HfZr3Mn8 [P3m1, #156]
functional: DFT-PBE
remark: doubtful: it includes the strain energy of another functional's geometry
mixing energy relative to ZrMn2 and HfMn2 in the P63/mmc structure: 0.485 meV per atom

2H-WTe2, two-dimensional structure, 3 monolayers
functional: HSEsol
calculated minimum direct band gap: 1.504 eV

marcasite-type FeSe2, (100) slab, 16.5 Å thick film
functional: MACE-MPA-0 (machine-learned potential)
surface formation energy: 1.16 J m-2

BaTaS3 [P63/mmc], (10-10) surface, 17.7 Å film
functional: DFT-PBE
remark: doubtful: it includes the strain energy of another functional's geometry
surface formation energy: 0.28 J m-2

Ta2Nb2CN3 [Cmm2]
functional: DFT-PBE
volume: 11.1 Å^3/atom

MoN [P63/mmc, #194], S atom occupying a N lattice site, on 1 of 16 sublattice sites
functional: DFT-r2SCAN
substitution energy: 1.99 eV

NiAl7 [C2/m, #12], neutral C in an interstitial position, 32-atom simulation cell, with respect to the elemental phases
functional: DFT-PBEsol
energy of formation: 1.37 eV

Cd3ZnSe2Te2 [Cm, #8]
functional: Stillinger-Weber (force field)
Hill shear modulus: 24.91 GPa
Young's modulus E in the Hill approximation: 64.31 GPa
Poisson's ratio (Voigt–Reuss–Hill average): 0.291
longitudinal wave velocity of the polycrystalline aggregate: 3.823 km/s
v_t (polycrystal): 2.075 km/s
θ_D from the mean sound velocity: 223.7 K

cubic BaSnO3 [Pm-3m, #221]
functional: PBE+D3
volume: 14.8 Å^3/atom
experiment: volume 13.87 Å³/atom (diffraction)

AgPb [Pm-3m], (110) surface, 15.5 Å film
functional: PET-OMat-S (machine-learned potential)
surface formation energy: 0.30 J m-2

HfNi4As2 [P42/mnm]
functional: revPBE
mean density of states in a window of roughly ±0.4 eV centred on E_F: 0.725 states/eV per atom

CdHgSTe [P2, #3], Bi atom occupying a Te lattice site (next to 2 Cd and 2 Hg), on 1 of 6 sublattice sites
functional: DFT-PBE
a-axis lattice constant: 7.890 Å
b-axis lattice constant: 4.281 Å
unit-cell edge length c: 10.06 Å
average distance from the dopant site to its 4 nearest neighbors: 2.967 Å
atomic volume change ΔΩ/Ω_0: 0.173 %

YTi2Ga4 [I4/mmm, #139], (101) slab, 4.2 Å thick film
functional: optB88-vdW
remark: doubtful: it includes the strain energy of another functional's geometry
surface formation energy: 1.49 J m-2

TaNbO5 [Pmm2], neutral F interstitial, 28-atom cell
functional: DFT-PBE
maximum host-atom displacement Δr_max: 0.965 Å

HfMoN2 [P-6m2, #187], (11-20) slab, 8.9 Å thick film
functional: DFT-PBEsol
average nearest-neighbour interatomic distance: 2.095 Å
slab thickness between the outermost nuclei: 7.535 Å
separation of the closest pair of atoms: 2.024 Å

trigonal Ti2C [R-3m, #166]
functional: DFT-PBE
volume: 13.2 Å^3/atom

ZrMoIr2Si2 [Pmn21, #31], (100) slab, 5.7 Å thick film
functional: DFT (LDA)
vacuum work function: 4.46 eV

YSc2N3 [Immm, #71], (010) slab, 6.9 Å thick film
functional: DFT-r2SCAN
ionization potential: 3.44 eV

hcp Al, (10-10) slab, 12.3 Å thick film
functional: DFT-r2SCAN
vacuum work function: 4.09 eV
experiment: Al (phase not stated): work function 4.2 eV (value at 0 K)

LiAg2Ga [Fm-3m, #225], Pd atom occupying an Ag lattice site, on 1 of 16 sublattice sites
functional: vdW-DF-C09
remark: doubtful: it includes the strain energy of another functional's geometry
substitution energy: -0.81 eV

rhombohedral CrBr3, two-dimensional structure, number of layers: 1
functional: DFT (LDA)
maximum atom-resolved spin moment: 2.889 Bohr magnetons

InGaP2 [Pmn21, #31], neutral P antisite on the In site, -2.25% biaxial (001) strain, 32-atom supercell, elemental reference states
functional: DFT (LDA)
remark: doubtful: it includes the strain energy of another functional's geometry
energy of formation: 2.19 eV

Au2O3 [Fdd2, #43], (010) slab, 9.6 Å thick film
functional: BLYP
calculated band-gap energy: 0.25 eV

Co3Ge2 [P-6m2, #187]
functional: DFT-PBEsol
a-axis lattice constant: 3.883 Å
unit-cell edge length c: 4.803 Å
mass density: 8.527 g/cm³
average nearest-neighbour interatomic distance: 2.308 Å
separation of the closest pair of atoms: 2.242 Å